When C5H6N2O3 (space group P21/c) is calculated with r2SCAN+rVV10, the atomic volume is 9.0 Å3/atom. In experiments on it, the volume is 9.71 Å³/atom (120 K, diffraction).
When tetragonal NbPt14Zn (space group P4/mmm, No. 123) is calculated with r2SCAN, the atomic volume is 15.3 Å3/atom.
We ran r2SCAN on orthorhombic BaSr2Al2Sn2 (space group Immm, No. 71) and found that its atomic volume is 33.2 Å3/atom.
We ran r2SCAN on tetragonal SrCuAgSn2 (space group I-4m2, No. 119) and found that its atomic volume is 24.2 Å3/atom.
When monoclinic Li3Nd2YSe6 (space group C2/m, No. 12) is calculated with r2SCAN, the atomic volume is 24.4 Å3/atom.
We ran r2SCAN on monoclinic Ta5Nb5Si6 (space group Cm, No. 8) and found that its atomic volume is 15.9 Å3/atom.
When SrRhO3 (space group Cmcm) is calculated with r2SCAN, the atomic volume is 12.1 Å3/atom.
When La2RhPd (space group P21/m) is calculated with r2SCAN, the atomic volume is 24.7 Å3/atom.
We ran r2SCAN+U on monoclinic BaMn2Ru4O11 (space group C2/c, No. 15) and found that its atomic volume is 11.5 Å3/atom.
When Sr2GdCu2NbO8 (space group I4/mcm) is calculated with r2SCAN, the atomic volume is 12.4 Å3/atom.
We ran r2SCAN on hexagonal Ni2SnGe (space group P-6m2, No. 187) and found that its atomic volume is 15.4 Å3/atom.
We ran r2SCAN on Ti3NiPd2 (space group Cmmm) and found that its atomic volume is 14.8 Å3/atom.
When Ga2SiSe (space group I-42d) is calculated with r2SCAN, the atomic volume is 23.1 Å3/atom.
When monoclinic SiO2 (space group C2/m, No. 12) is calculated with r2SCAN, the atomic volume is 18.9 Å3/atom. In the lab, it shows a volume of 20.42 Å³/atom (diffraction).
When triclinic C13H9Fe2NO6S (space group P-1, No. 2) is calculated with r2SCAN+rVV10, the atomic volume is 11.4 Å3/atom.
We ran r2SCAN on orthorhombic BiCm3O7 (space group Cmcm, No. 63) and found that its atomic volume is 14.9 Å3/atom.
We ran r2SCAN on monoclinic PbP7 (space group P21/c, No. 14) and found that its atomic volume is 22.5 Å3/atom.
When monoclinic PbMnH2Cl8 (space group C2/m, No. 12) is calculated with r2SCAN+U+rVV10, the atomic volume is 23.0 Å3/atom.
We ran r2SCAN on Sr6PtAg2 (space group P21/c) and found that its atomic volume is 39.1 Å3/atom.
When orthorhombic LuPdGe (space group Imm2, No. 44) is calculated with r2SCAN, the atomic volume is 18.5 Å3/atom.
When rhombohedral La6OsO12 (space group R-3, No. 148) is calculated with r2SCAN, the atomic volume is 16.0 Å3/atom.
We ran r2SCAN on trigonal KVTeO6 (space group P-31c, No. 163) and found that its atomic volume is 14.9 Å3/atom.
We ran r2SCAN on CuCoIrS4 (space group Imma) and found that its atomic volume is 16.1 Å3/atom.
We ran r2SCAN on monoclinic Ti6OS2 (space group C2/m, No. 12) and found that its atomic volume is 13.5 Å3/atom.